First-principles data

Q: What does SevenNet-0 (machine-learned potential) give for wurtzite InN (space group P63mc)?
A: The cell volume per atom is 16.1 Å^3/atom.
In the lab, it shows a volume of 15.39 Å³/atom (diffraction).

Task: estimate the SevenNet-0 (machine-learned potential) result for Mg3In2SiO8 (space group Cm).
Answer: cell volume per atom 11.8 Å^3/atom

Task: estimate the SCAN result for rock-salt GaAs (space group Fm-3m).
Answer: cell volume per atom 18.8 Å^3/atom
Experimentally, GaAs (F-43m) has a volume of 22.59 Å³/atom (diffraction).

Q: What does PET-OMat-S (machine-learned potential) give for Ga5PN2As2 (space group Cm)?
A: The cell volume per atom is 18.1 Å^3/atom.

Task: estimate the PBEsol result for CsLuS2 (space group P6_3/mmc).
Answer: cell volume per atom 26.6 Å^3/atom

Q: What does PBE give for Hf4Ta2In5 (space group C2/c)?
A: The cell volume per atom is 21.8 Å^3/atom.

Task: estimate the MACE-MPA-0+D3(BJ) (machine-learned potential) result for ScGaO3 (space group R32).
Answer: cell volume per atom 10.8 Å^3/atom

Q: What does PET-MAD-S 1.6 (machine-learned potential) give for In4Al2As3Sb3 (space group Cm)?
A: The cell volume per atom is 29.6 Å^3/atom.

Task: estimate the MACE-MPA-0 (machine-learned potential) result for Hf6CoBi2 (space group P-62m).
Answer: cell volume per atom 21.3 Å^3/atom

Task: estimate the SevenNet-0 (machine-learned potential) result for Au3CuIn2 (space group P4mm).
Answer: cell volume per atom 18.7 Å^3/atom

Q: What does PBEsol give for bcc Fe (space group Im-3m)?
A: The cell volume per atom is 10.8 Å^3/atom.
In experiments on Fe (Im-3m), the volume is 11.64 Å³/atom (10 K, diffraction).

Task: estimate the PBEsol result for TaNbW2S5O3 (space group Cm).
Answer: cell volume per atom 15.8 Å^3/atom

Task: estimate the AM05 result for alpha-Ga2O3 (space group R-3c).
Answer: cell volume per atom 9.9 Å^3/atom
When Ga2O3 (C2/m) is measured, the volume is 10.44 Å³/atom (273 K, diffraction).

Task: estimate the PET-OMat-S (machine-learned potential) result for Y3TlZnAsP3 (space group R3m).
Answer: cell volume per atom 31.0 Å^3/atom

Q: What does MACE-MPA-0 (machine-learned potential) give for Sr2TiNbO6 (space group P4/mmm)?
A: The cell volume per atom is 13.0 Å^3/atom.

Task: estimate the PBEsol result for CsErSe4 (space group P4/nbm) (remark: not the ground state).
Answer: cell volume per atom 28.2 Å^3/atom

Q: What does SevenNet-l3i5+D3(BJ) (machine-learned potential) give for α-quartz SiO2 (space group P3221)?
A: The cell volume per atom is 12.6 Å^3/atom.
As measured, it has a volume of 12.57 Å³/atom (diffraction).

Task: estimate the PET-OMat-S (machine-learned potential) result for ordered Sn0.5Ge0.5O2 (space group Pmn2_1).
Answer: cell volume per atom 11.2 Å^3/atom

Task: estimate the rVV10 result for BiSb5Se3Te6 (space group Cm).
Answer: cell volume per atom 32.5 Å^3/atom

Q: What does PBE+D3(BJ) give for W3MoSe3S3Te2 (space group Pm)?
A: The cell volume per atom is 20.1 Å^3/atom.

Task: estimate the r²SCAN result for ordered Mg0.75Cd0.25O (space group Pm-3m).
Answer: cell volume per atom 10.6 Å^3/atom

Task: estimate the PBEsol result for PtCu4 (space group Immm).
Answer: cell volume per atom 12.2 Å^3/atom

Task: estimate the SevenNet-0 (machine-learned potential) result for B20 CoGe (space group P2_13).
Answer: cell volume per atom 12.6 Å^3/atom

Q: What does optB88-vdW give for rock-salt MgSe (space group Fm-3m)?
A: The cell volume per atom is 21.3 Å^3/atom.

Q: What does PBE give for FeB-type MnB (space group Pnma)?
A: The cell volume per atom is 8.3 Å^3/atom.
In experiments on it, the volume is 8.58 Å³/atom (diffraction).

Q: What does PBEsol give for ordered Hf0.5Zr0.25Ti0.25O2 (space group I-4)?
A: The cell volume per atom is 10.7 Å^3/atom.

Q: What does PET-MAD-S 1.6 (machine-learned potential) give for ordered Mg0.125Cd0.375Zn0.5Se (space group P3m1)?
A: The cell volume per atom is 25.4 Å^3/atom.

Task: estimate the MACE-MPA-0 (machine-learned potential) result for MoSnSi (space group P3_212).
Answer: cell volume per atom 16.3 Å^3/atom

Task: estimate the LDA result for Pb3Sn2GeP6 (space group P31m).
Answer: cell volume per atom 28.0 Å^3/atom

Task: estimate the r²SCAN result for SnC2Si5 (space group Cm).
Answer: cell volume per atom 15.2 Å^3/atom

Q: What does PET-OMat-S (machine-learned potential) give for TaW (space group Pm)?
A: The cell volume per atom is 17.1 Å^3/atom.

Task: estimate the PET-MAD-S 1.6 (machine-learned potential) result for ordered Ga0.4Al0.6Sb0.8As0.2 (space group R3m).
Answer: cell volume per atom 27.9 Å^3/atom